Calculated properties

| compound | symmetry | case | functional | remark | computed energy gap [eV] | lab value |
|---|---|---|---|---|---|---|
| Mg2AuAlTe4 | I-42m | - | HSE | - | 2.06 | - |
| Cs2CdGeO4 | I-4 | - | rMGGAC | - | 3.56 | - |
| ordered Si0.5Ge0.5 | P3m1 | - | GW (G₀W₀@r2SCAN) | - | 1.07 | Si0.5Ge0.5 (alloy, amorphous): optical gap 1.43 eV (film, hydrogenated a-Si,Ge:H, about 50 at.% Ge, magnetron sputtered, Tauc plot) |
| BaCu2Se2 | Pnma | +1.5% biaxial strain in the (001) plane | GLLB-SC | - | 1.60 | BaCu2Se2 (Pnma): optical gap 1.8 eV (roughly, at room temperature, by optical transmission and diffuse reflectance, on a polycrystal) |
| AgCu3S2 | R-3m | at the lattice parameters of NaCu3S2 | DFT-LDA | - | 0.00 | - |
| LaPt4AuGa2 | R-3m | - | vdW-DF2 | - | 0.00 | - |
| TiWCo9Cu | R3m | -0.75% strain applied along the [1-100] axis | r²SCAN | doubtful | 0.00 | - |
| C7H5BrO2 | P2_1 | - | HSE06+D3(BJ) | - | 3.08 | - |
| HfS3 | Cmcm | (010) in-plane biaxial strain of +2%, no out-of-plane cell relaxation | optB88-vdW | - | 1.04 | unstrained HfS3 (ZrSe3 type, P21/m): optical gap 1.95 eV (diffuse reflectance spectroscopy) |
| Ge4SiC3 | Pmm2 | at 4 GPa | TPSS | - | 0.00 | - |
| Ba2InBiO6 | Fm-3m | - | PBE0-1/3 | - | 2.13 | - |
| Hf2Zr2C3O | R-3m | - | optB88-vdW | - | 0.00 | - |
| MgLa3O | Pm-3m | - | r2SCAN+rVV10 | - | 0.00 | - |
| NaSnF2Br | P21/m | - | r²SCAN | - | 3.54 | - |
| W4RuRhAl6 | P-3m1 | - | MVS | - | 0.00 | - |
| 36H-SiC | - | biaxial ε∥ = -1.5%, (0001) plane | DFT-LDA | - | 1.71 | unstrained SiC (phase not stated): band gap 3.0 eV (300 K, hexagonal polytype, c = 15.117 A) |